Computed values

- In1 Y3 in Pm-3m: r²SCAN magnetisation 0.18 T, spin polarisation at Fermi level 56 %
- MoFe4Ni in F-43m: r²SCAN magnetisation 1.26 T, spin polarisation at Fermi level -34 %
- Zr8Mn in I4/mmm: r²SCAN magnetisation 0.21 T, spin polarisation at Fermi level -4 %
- Ba2ZrRuO6 in Fm-3m: r²SCAN magnetisation 0.17 T, spin polarisation at Fermi level -100 %
- Ni4 Pd1 Pt4 in I4/mmm: r²SCAN magnetisation 0.52 T, spin polarisation at Fermi level -76 %
- Ni6 Pd1 Pt5 in Immm: r²SCAN magnetisation 0.57 T, spin polarisation at Fermi level -65 %
- Fe1 Np1 O6 Sr2 in P2<sub>1</sub>/c: r2SCAN+U magnetisation 0.42 T
- Au1 P1 Sr5 in P2<sub>1</sub>/m: r²SCAN magnetisation 0.016 T, spin polarisation at Fermi level 12 %
- Cr1 Cu1 O3 in C2/m: r2SCAN+U magnetisation 0.24 T, spin polarisation at Fermi level 100 %
- Fe3 Mn1 O24 P6 Sn2 in R3: r2SCAN+U magnetisation 0.026 T
- BaNiAtO6 in C2: r2SCAN+U magnetisation 0.084 T
- La1 Sc2 Zr1 in R3m: r²SCAN magnetisation 0.001 T, spin polarisation at Fermi level 4 %
- Ba1 Cs1 Mn1 O4 in Pnma: r2SCAN+U magnetisation 0.18 T
- Cr1 Mn8 Zr3 in P1: r²SCAN magnetisation 0.12 T, spin polarisation at Fermi level 16 %
- Fe4Ir in I4/m: r²SCAN magnetisation 2.25 T, spin polarisation at Fermi level -18 %
- Fe1 Ni1 in I4<sub>1</sub>/amd: r²SCAN magnetisation 1.90 T, spin polarisation at Fermi level -69 %; vs lab value: Fe1 Ni1 (fcc, Fm-3m): saturation magnetisation = 1.6 T
- Ge2 La2 Sc1 in P4/mbm: r²SCAN magnetisation 0.050 T, spin polarisation at Fermi level 13 %
- O5 P1 Pu1 Rb1 in C2/c: r²SCAN magnetisation 0.37 T
- Au1 Cu1 Ni1 O4 in Imma: r2SCAN+U magnetisation 0.29 T, spin polarisation at Fermi level 58 %
- C6H4CuN4O2 in P212121: r2SCAN+rVV10 magnetisation 0.064 T
- Ba5 Eu8 O21 Zn4 in I4/m: r²SCAN magnetisation 0.99 T
- Ca9Ge3N2 in P-3m1: r²SCAN magnetisation 0.033 T, spin polarisation at Fermi level 4 %
- Ga1 Ir4 Ti5 in P4/mmm: r²SCAN magnetisation 0.026 T, spin polarisation at Fermi level -4 %
- As1 B2 Ti5 in I4/mcm: r²SCAN magnetisation 0.29 T, spin polarisation at Fermi level -51 %
- F8 Na1 Sr2 U1 in I4/mmm: r2SCAN+U magnetisation 0.19 T
- KTlPuCl6 in P-31c: r2SCAN+rVV10 magnetisation 0.16 T
- spinel cadmium thiochromite: r²SCAN magnetisation 0.51 T; vs lab value: net moment = 0.857 μB/atom (at 2 K, by SQUID magnetometry, on a single crystal)
- CeSbOSe2 in P21/m: r²SCAN magnetisation 0.086 T, spin polarisation at Fermi level 83 %
- Fe4 Sb1 Zr1 in F-43m: r²SCAN magnetisation 1.19 T, spin polarisation at Fermi level -88 %
- Ca2 O6 Rh1 Sc1 in P2<sub>1</sub>/c: r²SCAN magnetisation 0.20 T, spin polarisation at Fermi level -100 %
- Ag2 Cl8 La1 Mn1 in P-1: r2SCAN+U+rVV10 magnetisation 0.16 T
- FeNi4Cu3 in I4/mmm: r²SCAN magnetisation 0.67 T, spin polarisation at Fermi level -42 %